First-principles data

* orthorhombic Ba₄TeS₃ (Cmmm): r2SCAN+rVV10 highest phonon frequency 238 cm-1, highest longitudinal phonon frequency at gamma 238 cm-1, mean phonon frequency 117 cm-1, Debye temperature of the mean phonon frequency 224 K, widest phonon gap 0 cm-1, zero point energy 21.7 meV/atom
* cubic cesium gallium hydride (Cs₈Ga₅H₁₅) (Fd3̄): DFT (r2SCAN) (remark: has imaginary modes) highest phonon frequency 1677 cm-1
* orthorhombic Ba₂OI₂ (Ibam): r2SCAN+rVV10 highest phonon frequency 399 cm-1, mean phonon frequency 123 cm-1, Debye temperature of the mean phonon frequency 236 K, widest phonon gap 85 cm-1, zero point energy 22.9 meV/atom, isochoric specific heat at 298 K 0.219 J/(g K)
* trigonal YCrSeO₆ (P3̄1c): r2SCAN+U highest phonon frequency 750 cm-1, mean phonon frequency 413 cm-1, Debye temperature of the mean phonon frequency 792 K, widest phonon gap 40 cm-1, zero point energy 76.8 meV/atom, isochoric specific heat at 298 K 0.505 J/(g K)
* orthorhombic Ca₅Te₄Se (Immm): r2SCAN+rVV10 highest phonon frequency 238 cm-1, highest longitudinal phonon frequency at gamma 238 cm-1, mean phonon frequency 131 cm-1, Debye temperature of the mean phonon frequency 251 K, widest phonon gap 0 cm-1, zero point energy 24.3 meV/atom
* AgSO4 (P-1): DFT (r2SCAN) highest phonon frequency 1141 cm-1, highest longitudinal phonon frequency at gamma 1141 cm-1
* orthorhombic bismuth magnesium iridium oxide (BiMg₂IrO₈) (Cmmm): DFT (r2SCAN) (remark: may be too low, without LO-TO splitting) highest phonon frequency 791 cm-1
* antiperovskite lithium oxybromide (Pm3̄m): DFT (r2SCAN) highest phonon frequency 591 cm-1, highest longitudinal phonon frequency at gamma 591 cm-1, mean phonon frequency 294 cm-1, Debye temperature of the mean phonon frequency 565 K, widest phonon gap 36 cm-1, zero point energy 54.7 meV/atom
* LaIr2Ge2 (P4/nmm): DFT (r2SCAN) highest phonon frequency 262 cm-1, mean phonon frequency 142 cm-1, Debye temperature of the mean phonon frequency 273 K, widest phonon gap 16 cm-1, zero point energy 26.5 meV/atom, isochoric specific heat at 298 K 0.178 J/(g K)
* Ba4SnSb4 (P42/nmc): r2SCAN+rVV10 (remark: may be too low, without LO-TO splitting) highest phonon frequency 179 cm-1
* orthorhombic barium gadolinium copper telluride (BaGdCuTe₃) (Cmcm): r2SCAN+rVV10 highest phonon frequency 169 cm-1, highest longitudinal phonon frequency at gamma 169 cm-1, mean phonon frequency 97 cm-1, Debye temperature of the mean phonon frequency 187 K, widest phonon gap 0 cm-1, zero point energy 18.1 meV/atom [experiment: Debye temperature 183 K (calorimetric, T³ term of the low-temperature heat capacity)]
* trigonal GeSi₃O₈ (P3₂21): DFT (r2SCAN) highest phonon frequency 1202 cm-1, highest longitudinal phonon frequency at gamma 1202 cm-1, mean phonon frequency 532 cm-1, Debye temperature of the mean phonon frequency 1021 K, widest phonon gap 159 cm-1, zero point energy 98.9 meV/atom
* cubic sodium lithium antimonide (NaLi₂Sb) (Fm3̄m): DFT (r2SCAN) highest phonon frequency 365 cm-1, highest longitudinal phonon frequency at gamma 310 cm-1, mean phonon frequency 201 cm-1, Debye temperature of the mean phonon frequency 385 K, widest phonon gap 85 cm-1, zero point energy 37.4 meV/atom
* monoclinic indium chromium fluoride (InCrF₄) (C2/m): r2SCAN+U+rVV10 highest phonon frequency 635 cm-1, highest longitudinal phonon frequency at gamma 626 cm-1, mean phonon frequency 273 cm-1, Debye temperature of the mean phonon frequency 523 K, widest phonon gap 8 cm-1, zero point energy 50.7 meV/atom
* La3Y13O24 (C2): DFT (r2SCAN) highest phonon frequency 608 cm-1, highest longitudinal phonon frequency at gamma 608 cm-1, mean phonon frequency 306 cm-1, Debye temperature of the mean phonon frequency 588 K, widest phonon gap 36 cm-1, zero point energy 57.0 meV/atom
* Na8HfSb4 (Fd-3m): r2SCAN+rVV10 highest phonon frequency 216 cm-1, highest longitudinal phonon frequency at gamma 216 cm-1, mean phonon frequency 122 cm-1, Debye temperature of the mean phonon frequency 234 K, widest phonon gap 9 cm-1, zero point energy 22.6 meV/atom
* ZnCoPdO4 (Imma): r2SCAN+U (remark: may be too low, without LO-TO splitting) highest phonon frequency 650 cm-1
* wurtzite-stannite Cu₂MnGeS₄: DFT (r2SCAN) highest phonon frequency 394 cm-1, highest longitudinal phonon frequency at gamma 391 cm-1, mean phonon frequency 209 cm-1, Debye temperature of the mean phonon frequency 401 K, widest phonon gap 60 cm-1, zero point energy 38.8 meV/atom
* monoclinic magnesium tin selenide (MgSn₂Se₄) (C2/m): r2SCAN+rVV10 highest phonon frequency 244 cm-1, highest longitudinal phonon frequency at gamma 241 cm-1, mean phonon frequency 126 cm-1, Debye temperature of the mean phonon frequency 242 K, widest phonon gap 22 cm-1, zero point energy 23.4 meV/atom
* tetragonal magnesium zinc sulfide (MgZnS₂) (I4̄2d): DFT (r2SCAN) highest phonon frequency 408 cm-1, highest longitudinal phonon frequency at gamma 408 cm-1, mean phonon frequency 231 cm-1, Debye temperature of the mean phonon frequency 443 K, widest phonon gap 12 cm-1, zero point energy 42.9 meV/atom
* tetragonal Ba₃In₂O₅Te (P4/mmm): DFT (r2SCAN) (remark: has imaginary modes; may be too low, without LO-TO splitting) highest phonon frequency 721 cm-1
* LiMnO(AsO4) (P-1): r2SCAN+U highest phonon frequency 908 cm-1, mean phonon frequency 422 cm-1, Debye temperature of the mean phonon frequency 810 K, widest phonon gap 10 cm-1, zero point energy 78.5 meV/atom, isochoric specific heat at 298 K 0.651 J/(g K)
* orthorhombic rubidium titanium bromide (Rb₃Ti₂Br₉) (Cmc2₁): r2SCAN+U+rVV10 (remark: has imaginary modes) highest phonon frequency 305 cm-1, highest longitudinal phonon frequency at gamma 303 cm-1
* orthorhombic gallium(III) sulfide (Imm2): DFT (r2SCAN) highest phonon frequency 442 cm-1, highest longitudinal phonon frequency at gamma 442 cm-1, mean phonon frequency 230 cm-1, Debye temperature of the mean phonon frequency 441 K, widest phonon gap 40 cm-1, zero point energy 42.7 meV/atom [experiment: Ga2S3 (γ, F-43m): zone-centre LO phonon 10.8 THz (298 K, infrared reflectivity)]
* hexagonal dysprosium nickel boride (Dy₃Ni₁₃B₂) (P6/mmm): DFT (r2SCAN) highest phonon frequency 640 cm-1, mean phonon frequency 220 cm-1, Debye temperature of the mean phonon frequency 422 K, widest phonon gap 138 cm-1, zero point energy 40.9 meV/atom, isochoric specific heat at 298 K 0.315 J/(g K)
* monoclinic TlTbP₂Se₆ (P2₁): r2SCAN+rVV10 highest phonon frequency 508 cm-1, highest longitudinal phonon frequency at gamma 507 cm-1, mean phonon frequency 172 cm-1, Debye temperature of the mean phonon frequency 329 K, widest phonon gap 128 cm-1, zero point energy 31.9 meV/atom
* MoO2F2 (Cmcm): r2SCAN+rVV10 highest phonon frequency 1050 cm-1, highest longitudinal phonon frequency at gamma 1018 cm-1, mean phonon frequency 382 cm-1, Debye temperature of the mean phonon frequency 734 K, widest phonon gap 224 cm-1, zero point energy 71.1 meV/atom
* cubic hafnium(IV) nitride (Fd3̄m): DFT (r2SCAN) highest phonon frequency 818 cm-1, mean phonon frequency 358 cm-1, Debye temperature of the mean phonon frequency 686 K, widest phonon gap 47 cm-1, zero point energy 66.5 meV/atom, isochoric specific heat at 298 K 0.224 J/(g K)
* NiSiTe (Pca21): DFT (r2SCAN) (remark: may be too low, without LO-TO splitting) highest phonon frequency 357 cm-1
* SrMoSbO6 (P-31c): r2SCAN+U highest phonon frequency 704 cm-1, highest longitudinal phonon frequency at gamma 695 cm-1, mean phonon frequency 357 cm-1, Debye temperature of the mean phonon frequency 685 K, widest phonon gap 23 cm-1, zero point energy 66.4 meV/atom
* monoclinic sodium chromium titanium sulfide (Na₂Cr₂TiS₆) (C2/m): DFT (r2SCAN) highest phonon frequency 386 cm-1, highest longitudinal phonon frequency at gamma 384 cm-1, mean phonon frequency 223 cm-1, Debye temperature of the mean phonon frequency 428 K, widest phonon gap 0 cm-1, zero point energy 41.5 meV/atom
* orthorhombic manganese tin telluride (MnSn₃Te₄) (Cmmm): r2SCAN+rVV10 (remark: may be too low, without LO-TO splitting) highest phonon frequency 153 cm-1